{"formula": "GeS₅Sr₄", "sg": "#79", "case": "neutral S_Ge center, 40-atom cell", "xc": "DD-RSH-CAM", "calculated widest band gap in the vicinity of the Fermi level [eV]": 2.994, "calculated ε(lowest unoccupied) − ε(highest occupied) [eV]": 2.994}
{"formula": "magnesium nickel oxide (MgNi₂O₅)", "sg": "#20", "xc": "r2SCAN meta-GGA", "calculated widest band gap in the vicinity of the Fermi level [eV]": 0.224, "calculated ε(lowest unoccupied) − ε(highest occupied) [eV]": 0.224}
{"formula": "Ru-Al compound RuAl₂", "sg": "#139", "xc": "HSE06 hybrid DFT", "calculated widest band gap in the vicinity of the Fermi level [eV]": 0.465, "calculated ε(lowest unoccupied) − ε(highest occupied) [eV]": 0.465, "experiment": "RuAl2 (Fddd): band gap 0.3 eV (polycrystal, 95% dense, Arrhenius fit of resistivity above 500 K)"}
{"formula": "ruthenium iron telluride (RuFeTe₄)", "sg": "#10", "case": "S_Te center (3-fold site), 1 in 16", "xc": "HSE06 hybrid DFT", "calculated widest band gap in the vicinity of the Fermi level [eV]": 1.133, "calculated ε(lowest unoccupied) − ε(highest occupied) [eV]": 1.133}
{"formula": "barium calcium magnesium selenide (BaCa₂MgSe₄)", "sg": "#63", "xc": "r2SCAN meta-GGA", "calculated widest band gap in the vicinity of the Fermi level [eV]": 2.369, "calculated ε(lowest unoccupied) − ε(highest occupied) [eV]": 2.369}
{"formula": "scandium copper tin sulfide (ScCuSnS₃)", "sg": "#11", "xc": "GGA-PBEsol", "calculated widest band gap in the vicinity of the Fermi level [eV]": 0.712, "calculated ε(lowest unoccupied) − ε(highest occupied) [eV]": 0.712}
{"formula": "LiNbO2", "sg": "P63/mmc", "xc": "HSE06 hybrid DFT", "calculated widest band gap in the vicinity of the Fermi level [eV]": 2.676, "calculated ε(lowest unoccupied) − ε(highest occupied) [eV]": 2.450}
{"formula": "InGa3P3Sb", "sg": "Pm", "xc": "HSE06 hybrid DFT", "calculated widest band gap in the vicinity of the Fermi level [eV]": 0.579, "calculated ε(lowest unoccupied) − ε(highest occupied) [eV]": 0.579}
{"formula": "potassium tantalum oxide (KTaO₃)", "sg": "#12", "xc": "rSCAN", "calculated widest band gap in the vicinity of the Fermi level [eV]": 4.108, "calculated ε(lowest unoccupied) − ε(highest occupied) [eV]": 4.108, "experiment": "KTaO3 (Pm-3m): band gap 3.5 eV (powder, diffuse reflectance)"}
{"formula": "sodium lithium zinc oxide (NaLiZnO₂)", "sg": "#156", "case": "K_Na center, 1 in 9", "xc": "evGW0@r²SCAN", "calculated widest band gap in the vicinity of the Fermi level [eV]": 3.739, "calculated ε(lowest unoccupied) − ε(highest occupied) [eV]": 3.739}
{"formula": "B₂F₈Sr", "sg": "#12", "xc": "HSE06 hybrid DFT", "calculated widest band gap in the vicinity of the Fermi level [eV]": 10.70, "calculated ε(lowest unoccupied) − ε(highest occupied) [eV]": 10.70}
{"formula": "O₄SiZn₂", "sg": "#122", "case": "C_O center, 1 in 16", "xc": "HSE06 hybrid DFT", "remark": "doubtful", "calculated widest band gap in the vicinity of the Fermi level [eV]": 2.374, "experiment": "undoped O4SiZn2 (willemite, R-3): band gap 5.4 eV"}